Computed values

rock-salt calcium telluride (Fm-3m, cubic) (under an applied pressure of 8 GPa) was studied in PBEsol (remark: without LO-TO splitting), where its highest Γ-point phonon frequency equals 215 cm⁻¹. ZnTe (zinc telluride) (ε_biax = -2.4% in the (001) plane) was studied in Stillinger-Weber (force field), where its atomic volume equals 27.8 A^3/atom. Measurements on unstrained ZnTe (F-43m) find a volume of 28.22 Å³/atom (diffraction). Cd2HgS3 (Imm2) was studied in PBEsol, where its B0 equals 61 GPa. Within PET-MAD-S 1.6 (machine-learned potential), rock-salt scandium monosulfide (Fm-3m, cubic) (biaxially strained by +3% in the (111) plane, cell otherwise fixed) is found to have a minimum optical phonon frequency ω_min at the Γ point (imaginary modes negative) of 284.1 cm⁻¹. CuAu-ordered Ga2AsSb (P-4m2) was studied in PET-OMAD-S (machine-learned potential), where its VRH shear modulus G equals 32.72 GPa, its Hill Young's modulus EH equals 81.60 GPa, its c11 equals 101.8 GPa, its c12 equals 19.74 GPa, its c13 equals 39.42 GPa and its c33 equals 82.86 GPa. LaAl4 (I4/mmm) (on the lattice of SrAl4) was studied in PBEsol (remark: doubtful), where its bare c-axis plasma frequency ωp,c equals 5.306 eV and its (ρλ)_c equals 10.57 10⁻¹⁶ Ω m². Within PBEsol, hexagonal KZnAs (P6_3/mmc, hexagonal) (+0.5% uniaxial deformation along [0001]) is found to have an E_strain of 0.042 meV atom⁻¹ and a uniaxial stress σ (positive in tension) of 0.203 GPa. Within MS2, elpasolite cesium silver bismuth bromide (under an applied pressure of 1.5 GPa) is found to have a computed minimum vertical band gap of 2.468 eV. In the lab, Cs2AgBiBr6 (Fm-3m) shows a smallest direct gap of 2.5 eV (film, optical absorption). ZnO (zinc oxide) (ε_biax = +1.2% in the (0001) plane) was studied in SCAN, where its computed minimum vertical band gap equals 1.182 eV. As measured, unstrained ZnO (P63mc) has a band gap of 3.37 eV (powder, 10 K, photoluminescence). Within LDA, trigonal TaVN (P3m1, trigonal) (with the lattice vectors of TaVC) is found to have a computed band gap of 0.00 eV. tetragonal SrAl4 (I4/mmm, tetragonal) was studied in PBEsol, where its isotropically averaged Drude plasma energy equals 4.405 eV, its intraband plasma frequency ωp (E ∥ ab) equals 5.036 eV, its bare c-axis plasma frequency ωp,c equals 2.738 eV, its ρ0λ averaged over transport directions equals 20.36 10⁻¹⁶ Ω m², its basal-plane ρλ equals 16.16 10⁻¹⁶ Ω m² and its (ρλ)_c equals 42.42 10⁻¹⁶ Ω m². NaAlSi (P4/nmm) was studied in PBEsol, where its density of electronic states g(E) within roughly 0.2 eV on either side of the Fermi level equals 0.143 states/eV per atom, its isotropically averaged Drude plasma energy equals 1.977 eV, its intraband plasma frequency ωp (E ∥ ab) equals 2.405 eV, its ρ0λ averaged over transport directions equals 59.54 10⁻¹⁶ Ω m², its basal-plane ρλ equals 40.99 10⁻¹⁶ Ω m² and its (ρλ)_c equals 629.8 10⁻¹⁶ Ω m².